Calculated properties

Formula & Symmetry & Case & experiment & Theory & Remark & Result \\
\hline
AlB$_5$N$_3$Sb$_3$ & C2 & - & - & PBE+D3(BJ) & - & enthalpy of formation 0.18 eV/atom \\
ordered PbSe$_{0.8}$Te$_{0.2}$ & I-4m2 & - & - & PBEsol & doubtful & CBM effective mass 0.56 m_0 \\
MgZnGe$_2$O$_4$ & Cm & - & - & PBEsol & - & enthalpy of formation -1.52 eV/atom \\
PdSn$_4$ & Ccce & - & volume = 23.55 Å³/atom (diffraction) & PBE & - & cell volume per atom 25.4 Å³/atom \\
Al2PAs & R3m & +4.5% biaxial strain in the (0001) plane & - & PBEsol & without LO-TO splitting & highest Γ-point phonon frequency 405 1/cm \\
MoOS & F-43m & - & - & PBEsol & - & calculated E$_g$ 0.00 eV \\
VSi & Amm2 & ε_[001] = +1%, uniaxial & - & PBE & - & cell volume per atom 13.3 Å³/atom \\
BaHfO$_2$F$_2$ & R3m & - & - & PBE & doubtful & cell volume per atom 14.9 Å³/atom \\
Ti$_5$SiN$_8$ & F-43m & - & - & PBE & - & cell volume per atom 10.5 Å³/atom \\
ScN & P6$_3$/mmc & -1.5% (0001) biaxial strain & - & LDA & doubtful: the gap is so narrow that the bands may be inverted & directionally averaged hole effective mass (harmonic mean) 0.326 m_0 \\
PbTiO2Te & I4mm & at 5 GPa & - & PBE+SOC & - & DOS within ~0.2 eV of E$_F$ 0.294 states/eV per atom \\
ordered Zr$_{0.25}$Hf$_{0.75}$Si$_2$ & Cm & - & - & SevenNet-l3i5 (machine-learned potential) & - & enthalpy of formation -0.59 eV/atom \\
zinc blende BSb & - & - & - & WC & - & calculated smallest direct gap 2.503 eV \\
Sn6C5 & C2/m & - & - & PBE+D3 & - & DOS within ~0.4 eV of E$_F$ 0.309 states/eV per atom \\
AlPO$_4$ & P6$_3$mc & +2.4% (0001) biaxial strain & unstrained AlPO4 (phase not stated): optical gap = 8.1 eV & PBE+D4 & - & calculated E$_g$ 5.26 eV \\
theta-Al$_2$Cu & - & - & - & EAM (force field) & - & relative total energy (C2/m phase taken as zero) 96.63 meV per atom \\
ZrSnHf$_2$Si$_2$O$_{12}$ & C2 & ε_[010] = -1%, uniaxial & - & PBE & - & CBM effective mass 0.92 m_0 \\
ordered Hg$_{0.5}$Zn$_{0.5}$S & Cm & - & - & r2SCAN & - & CBM effective mass 0.11 m_0 \\
Ca$_2$ZnBi$_2$ & Ibam & - & - & PBE+D3(BJ) & - & lowest zone-centre optic mode frequency (negative when imaginary) 45.04 1/cm \\
ordered Ge$_{0.5}$Si$_{0.5}$O$_2$ & P-42$_1$m & biaxially strained by +2.4% in the (100) plane, cell otherwise fixed & - & PBEsol & - & directionally averaged hole effective mass (harmonic mean) 1.333 m_0; mean in-plane stress σ$_∥$ (positive = tensile) 14.70 GPa \\
ordered Ge$_{0.75}$Si$_{0.25}$ & R3m & -1.2% (11-20) biaxial strain & - & Tersoff (force field) & - & cell volume per atom 21.5 Å³/atom \\
Zn2SnGeO6 & R3 & +3% biaxial strain in the (10-10) plane, other dimensions held & - & PBE & - & mean in-plane stress σ$_∥$ (positive = tensile) 10.54 GPa \\
MnO$_2$ & Pnnm & ε_[001] = +1%, uniaxial & unstrained MnO2 (P42/mnm): volume = 9.25 Å³/atom (diffraction) & PBEsol & - & cell volume per atom 9.1 Å³/atom \\
ordered Hf$_{0.5}$Zr$_{0.5}$Si & P2$_1$/m & +1% (001) biaxial strain & - & optB86b-vdW & - & cell volume per atom 17.5 Å³/atom \\